compound	symmetry	case	measured	functional	remark	result
CuInSiTe4	I-4, no. 82	neutral tellurium vacancy	-	DFT-r2SCAN	-	net magnetic moment of the vacancy supercell relative to the pristine supercell 0.00 μ_B
TcFe4	Fmmm, no. 69	(117)-oriented surface	-	DFT-r2SCAN	-	electron work function 4.66 eV
ScIn3S6	R3, no. 146	neutral indium vacancy	-	r2SCAN+rVV10	-	net magnetic moment of the vacancy supercell relative to the pristine supercell 1 μ_B
SrZrGeO5	C2/c, no. 15	-	-	DFT-HSE06	-	calculated band gap 5.52 eV
ZrSnTe4	Cmc21, no. 36	-	-	vdW-DF3-opt2	-	mass density 6.36 g/cm³
AuCN	P6mm, no. 183	-	-	r2SCAN+rVV10	-	calculated smallest direct gap 1.43 eV
KPb2(CO3)2F	P63/mmc	(0001) surface	-	the study of adsorption in HSE06 (starting from r2SCAN+rVV10's structures)	-	H2O adsorption energy (HSE06) -0.28 eV
KGe3AsP2	Pmc21	-	-	r2SCAN+rVV10	-	shear modulus 14 GPa; Young's modulus (Y) 37 GPa
Zr5Si2Te2	Cmce, no. 64	(100)-oriented surface	-	RPBE	-	ΔE_H (RPBE) -0.51 eV
MgSn2Sb2	Cmc21, no. 36	-	-	r2SCAN+rVV10	-	atomic volume 28.5 Å^3/atom
Sc3GeSe2	Immm, no. 71	(001)-oriented surface	-	DFT-r2SCAN	-	surface formation energy 0.87 J/m^2
stronalsite (Na2SrAl4Si4O16)	-	(100)-oriented surface	-	DFT-r2SCAN	-	surface formation energy 1.21 J/m^2
NbSe2	C2/m, no. 12	-	NbSe2 (P-6m2): volume 21.56 Å³/atom (diffraction)	r2SCAN+rVV10	-	atomic volume 22.0 Å^3/atom
Sr4ZrO6	R-3c	(11-20) surface	-	DFT-r2SCAN	on (11−20), C next to Sr, H to O and Sr	energy barrier for CH4 dissociation from the molecularly adsorbed state (r²SCAN) 0.73 eV; Ea(CH4(g) dissociative adsorption, r2SCAN) 0.534 eV; transition-state energy ETS for dissociative adsorption of CH4 (r²SCAN) 0.53 eV
hcp Co	-	j: 1.25, double counting: fixed, kelvin: 600	Co (P63/mmc): band gap 0 eV (a metal, no gap)	r2SCAN+DMFT at 600 K with J = 1.25 eV and a fixed double counting, paramagnetic	-	calculated paramagnetic-phase band gap from dynamical mean-field theory 0.0 eV; maximum persistent local moment μ_loc (one Cartesian component, paramagnetic DMFT) 0.82 μ_B; largest instantaneous local magnetic moment along one axis from DMFT 1.67 μ_B
C-type Dy2O3	-	-	density 8.16 g/cm³	DFT-r2SCAN	-	mass density 8.33 g/cm³; ΔE vs. competing phases -613 meV/atom